Calculated properties

PBEsol predicts that Ba2SrRu3O9 (R-3m) (at 6 GPa) has a mean density of states in a window of roughly ±0.4 eV centred on E_F of 0.577 states/eV per atom. HSE06 predicts that InAu2Fe (Pmmm, No. 47) (-1.5% uniaxial strain along [100]) (remark: doubtful) has a mean density of states in a window of roughly ±0.4 eV centred on E_F of 0.276 states/eV per atom, a maximum local spin moment of 3.331 Bohr magnetons, an elastic strain energy of 0.882 meV per atom and a σ_uniaxial (tensile > 0) of -1.103 GPa. PBEsol gives ScWO4 (I41/a) (remark: doubtful: the average over energy may be far from the value at the Fermi level itself, and can even change the other way) a mean density of states in a window of roughly ±0.4 eV centred on E_F of 0.573 states/eV per atom. PBEsol gives Ga2Au (Cmce, No. 64) a mean density of states in a window of roughly ±0.4 eV centred on E_F of 0.320 states/eV per atom. LDA gives SnAuSb (P4222, No. 93) a mean density of states in a window of roughly ±0.4 eV centred on E_F of 0.385 states/eV per atom. WC predicts that PtCr (Pmma, No. 51) has a mean density of states in a window of roughly ±0.4 eV centred on E_F of 1.075 states/eV per atom and a maximum local spin moment of 2.213 Bohr magnetons. As measured, PtCr (P4/mmm) has an ordered moment of 2.24 μB (for Cr, neutron diffraction). r2SCAN predicts that SnSc3N2 (P63/mmc, No. 194) (at 6 GPa) has a mean density of states in a window of roughly ±0.4 eV centred on E_F of 0.229 states/eV per atom. r2SCAN gives Ni3Mn3Y5Mg (Imm2, No. 44) a mean density of states in a window of roughly ±0.4 eV centred on E_F of 0.783 states/eV per atom, a spin polarization near E_F of -24.24 % and a maximum local spin moment of 3.917 Bohr magnetons.